DFT results

SrTiF₆ (space group R3̄m, #166), (112̄0) face, 10.7 Å thin film by HSE06 hybrid DFT -> computed Eg 6.5 eV
ZrSnS₄ (space group C2/m, #12), isolated sheet, 2-layer-thick film by r2SCAN+rVV10 -> electron affinity (EA) 5.4 eV
Tl₂MnSnTe₄ (space group I4̄2m, #121), (100) face, 8.4 Å thin film by HSE06 hybrid DFT (remark: not the ground state) -> average nearest-neighbour interatomic distance 2.945 Å, slab thickness d between the centres of the outermost atoms 7.370 Å, minimum interatomic distance 2.735 Å
HgZn₂S₃ (space group Fdd2, #43), (010) face, 11.7 Å thin film by DFT (PBEsol) -> electron affinity (EA) 4.4 eV
ordered Ta₀.₅Nb₀.₅Mo (space group Cmm2, #35), (010) face, 9.2 Å thin film by r2SCAN meta-GGA -> surface energy σ 2.7 J m-2
Ti₆InGaSe (space group F4̄3m, #216) by MACE-MPA-0+D3(BJ) (machine-learned potential) -> Hill shear modulus 35.08 GPa, VRH Young's modulus 96.08 GPa, highest zone-center phonon frequency of the computed cell 374.1 cm-1, excess enthalpy over a mechanical mixture of Fm3̄m Ti₆Ga₂Se and Fm3̄m Ti₆In₂Se 4.003 meV/atom, Voigt-Reuss-Hill Poisson ratio ν_VRH 0.369, polycrystalline longitudinal sound velocity 5.415 km/s
Hf₅Ge₄ (space group P6₃/mcm, #193) by DFT (PBEsol) -> D(E) averaged from about 0.4 eV below to about 0.4 eV above EF 0.450 states/eV per atom
ordered Sc₂Se₀.₅S₁.₅Te (space group Cm, #8) by DFT-LDA (remark: doubtful: it includes the strain energy of another functional's geometry) -> excess enthalpy over a mechanical mixture of R3m Sc₂Se₂Te and R3m Sc₂S₂Te 7.611 meV/atom
Ga2Se2Te (space group Cc) by HSE06 hybrid DFT -> computed largest spacing between adjacent energy levels near the Fermi level 2.063 eV, computed gap between the highest occupied and lowest unoccupied levels 2.063 eV
InGa₂Al₃P₆ (space group P4̄m2, #115), point defect Ga_Al⁰ (site 1 of 2), 24-atom host supercell, chemical potentials taken from the elemental phases by r2SCAN+D3(BJ)-ATM -> energy of formation 0.4 eV
Mg7Zn (space group P-6m2), neutral Zn vacancy, 48-atom cell by DFT-LDA (remark: doubtful) -> D(E) averaged from about 0.4 eV below to about 0.4 eV above EF 0.335 states/eV per atom
HfZr₂Ni₃Ga₃ (space group Amm2, #38) by MS-B86bl (remark: doubtful: it includes the strain energy of another functional's geometry) -> formation enthalpy -0.7 eV per atom
scheelite ZrGeO₄ by HSE06 hybrid DFT -> computed largest spacing between adjacent energy levels near the Fermi level 5.777 eV, computed gap between the highest occupied and lowest unoccupied levels 5.777 eV
hexagonal YH₃O₃, (0001) face, 3.5 Å thin film by vdW-DF-cx -> VBM depth below vacuum 5.9 eV
Ti2V2GeSi (space group P4mm), neutral Ge-on-Ti antisite (next to 4 Ge and 1 Si), 24-atom cell by HSE06 hybrid DFT -> D(E) averaged from about 0.4 eV below to about 0.4 eV above EF 0.447 states/eV per atom
CaGa2As2O7 (space group R32), N substituting for O (2-fold site), 1 in 21 by DFT (PBEsol) -> substitution energy 4.7 eV
WMo₂O₆ (space group P4₂/mnm, #136), (100) face, 4.9 Å thin film by DFT (PBEsol) -> computed Eg 0.0 eV
KLiBr2 (space group Cmcm) by mBEEF -> CBM effective mass 0.42 m_0
YbAl3, (311) film, about 8 Å thick, with In for the outermost Al by r2SCAN meta-GGA -> work function 3.6 eV
LaBS₃ (space group C2/m, #12) by revM11 -> computed largest spacing between adjacent energy levels near the Fermi level 8.250 eV, computed gap between the highest occupied and lowest unoccupied levels 8.250 eV [experimental value: LaBS3 (Pna21): band gap = 2.9 eV (powder, diffuse reflectance)]
Rb₂PdF₃Cl (space group Amm2, #38), point defect V_Rb⁰, 28-atom simulation cell by r2SCAN meta-GGA -> average displacement of first-nearest-neighbor atoms away from the defect site 0.166 Å, greatest distance moved by any host atom 0.256 Å
Ba₂Au (space group I4/mmm, #139), point defect Baᵢ⁰, supercell size: 27 atoms, chemical potential limit: Ba-rich by r2SCAN meta-GGA -> energy of formation 2.2 eV
NbW₄Mo (space group C2/m, #12), (100) face, 3.9 Å thin film by DFT (PBEsol) -> D(E) averaged from about 0.2 eV below to about 0.2 eV above EF 1.015 states/eV per atom
BeZnTe2 (space group Pmc21) by r2SCAN+rVV10 -> mh* (harmonic average over directions) 0.351 m_0